Simulation summary

When the point defect Se_O (site 2 of 3) in Sr₄Fe₄O₁₁ (space group #65) (1 in 22) is calculated with r²SCAN (remark: not the ground state), the lattice constant a is 8.022 Å, the lattice constant b is 11.01 Å, the lattice constant c is 5.483 Å, the mean distance from the doped site to its 2 nearest neighbours is 2.261 Å and the change in volume per atom is 5.673 %.

We ran PBEsol on the point defect Hf_Rh in A15 Cr₃Rh (space group #223) (25% Hf) and found that its lattice constant a is 4.627 Å, its mean distance from the doped site to its 12 nearest neighbours is 2.667 Å and its change in volume per atom is 3.571 %.

When Bi substituting for Ti (site 5 of 6) in Magnéli phase Ti6O11 (space group P-1) (1 in 12) is calculated with r²SCAN, the lattice constant a is 5.576 Å, the lattice constant b is 7.179 Å, the lattice constant c is 9.943 Å, the mean distance from the doped site to its 6 nearest neighbours is 2.294 Å and the change in volume per atom is 4.242 %.

We ran r2SCAN+D3(BJ) on the point defect Sb_Te in CdI2-type HfTe₂ (1 in 18) and found that its lattice constant a is 3.965 Å, its lattice constant c is 6.691 Å, its mean distance from the doped site to its 3 nearest neighbours is 2.856 Å and its change in volume per atom is -1.452 %.

We ran HSE06 on CsRbH₂Cl₄ (space group #97) and found that its lattice constant a is 7.304 Å, its lattice constant c is 8.797 Å, its density is 2.563 g/cm³, its mean distance to the nearest neighbour is 2.049 Å and its mean distance from Cl to its nearest neighbour is 1.551 Å.

We ran r²SCAN on Nb substituting for In (site 2 of 2) in Ti2In5 (space group P4/mbm) (5% Nb) and found that its lattice constant a is 10.01 Å, its lattice constant c is 2.988 Å, its mean distance from the doped site to its 10 nearest neighbours is 2.957 Å and its change in volume per atom is -0.374 %.

We ran r²SCAN on MgCrF₆ (space group #149) and found that its lattice constant a is 4.782 Å, its lattice constant c is 4.503 Å, its density is 3.543 g/cm³, its mean distance to the nearest neighbour is 1.849 Å and its shortest distance between two atoms is 1.828 Å.

We ran r2SCAN+D3(BJ) on a vanadium substitutional on molybdenum in ZnTeMoO₆ (space group #18) (1 in 4) and found that its lattice constant a is 5.002 Å, its lattice constant b is 5.193 Å, its lattice constant c is 8.813 Å, its mean distance from the doped site to its 4 nearest neighbours is 1.748 Å and its change in volume per atom is -1.598 %.

When Ba₂RhAgN (space group #123) is calculated with r²SCAN, the lattice constant a is 5.776 Å, the lattice constant c is 3.796 Å, the density is 6.548 g/cm³, the mean distance to the nearest neighbour is 2.606 Å and the mean distance from Ag to its 8 nearest neighbours is 3.456 Å.

When TiMoCo₆ (space group #123) is calculated with PBEsol, the lattice constant a is 3.534 Å and the lattice constant c is 7.065 Å.

We ran r²SCAN on the point defect B_Be in BeZn₃Te₄ (space group #156) (1 in 4) and found that its lattice constant a is 4.237 Å, its lattice constant c is 13.89 Å, its mean distance from the doped site to its 4 nearest neighbours is 2.479 Å and its change in volume per atom is -0.562 %.

When Fe substituting for Ru in PdRuF6 (space group R-3) (1 in 4) is calculated with r²SCAN, the lattice constant a is 5.041 Å, the lattice constant c is 14.21 Å, the mean distance from the doped site to its 6 nearest neighbours is 1.927 Å and the change in volume per atom is 0.574 %.

We ran r²SCAN on Hf₃Zr₃CN₅ (space group #156) and found that its lattice constant a is 3.238 Å and its lattice constant c is 15.88 Å.

When the point defect Li_Cu in CoPtPdCu (space group #99) (1 in 8) is calculated with r²SCAN, the lattice constant a is 2.722 Å, the lattice constant c is 7.176 Å, the mean distance from the doped site to its 12 nearest neighbours is 2.673 Å and the change in volume per atom is -0.018 %.

When SiSe₂ (space group #14) is calculated with r2SCAN+rVV10, the lattice constant a is 6.295 Å, the lattice constant b is 17.03 Å, the lattice constant c is 6.168 Å and the β of the conventional cell is 100.2 °.

When the point defect As_S (site 2 of 2) in YAgS₂ (space group #19) (1 in 16) is calculated with PBEsol, the lattice constant a is 4.056 Å, the lattice constant b is 6.447 Å, the lattice constant c is 13.12 Å, the mean distance from the doped site to its 5 nearest neighbours is 2.711 Å and the change in volume per atom is 1.044 %.

When In2SnO5 (space group Cmcm) is calculated with r²SCAN, the lattice constant a is 4.019 Å, the lattice constant b is 10.73 Å and the lattice constant c is 10.50 Å.

We ran r²SCAN on the point defect Ga_Zn in Sr₂MnZnO₂S₂ (space group #8) (1 in 4) and found that its lattice constant a is 6.900 Å, its lattice constant b is 3.980 Å, its lattice constant c is 11.46 Å, its mean distance from the doped site to its nearest neighbour is 1.845 Å and its change in volume per atom is 0.924 %.

When CaAl₂O₄ (space group #11) is calculated with HSE06, the lattice constant a is 5.554 Å, the lattice constant b is 3.768 Å, the lattice constant c is 7.057 Å, the density is 3.626 g/cm³, the mean distance to the nearest neighbour is 1.946 Å and the β of the conventional cell is 101.4 °. In experiments on it, a = 5.556, b = 3.763, c = 7.056 Å (on the paper's own axes). In experiments on CaAl2O4 (orthorhombic), the density is 2.98 g/cm³ (single crystal).

When Ta3NbO10 (space group P1) is calculated with HSE06, the lattice constant a is 4.877 Å, the lattice constant b is 5.540 Å and the lattice constant c is 6.846 Å.

We ran r²SCAN on Cu₄Hg₂Sn₂Te₇I (space group #8) (far pair) and found that its lattice constant a is 26.48 Å, its lattice constant b is 8.850 Å, its lattice constant c is 8.876 Å and its shortest distance between the two I atoms is 5.717 Å.

When the point defect Pt_Rh (site 3 of 3) in LaRh₃ (space group #12) (1 in 27) is calculated with r²SCAN, the lattice constant a is 9.213 Å, the lattice constant b is 5.327 Å, the lattice constant c is 9.387 Å, the mean distance from the doped site to its 7 nearest neighbours is 2.698 Å and the change in volume per atom is 0.229 %.

When the point defect Na_Sr in SrPt₄Ga₂Al (space group #166) (1 in 4) is calculated with r²SCAN, the lattice constant a is 4.282 Å, the lattice constant c is 27.23 Å, the mean distance from the doped site to its 14 nearest neighbours is 3.404 Å and the change in volume per atom is -1.055 %.

When Al substituting for Cd in Cd2Sn2AsSb3 (space group C2) (1 in 8) is calculated with r²SCAN, the lattice constant a is 14.20 Å, the lattice constant b is 6.466 Å, the lattice constant c is 6.447 Å, the mean distance from the doped site to its 4 nearest neighbours is 2.664 Å and the change in volume per atom is -0.426 %.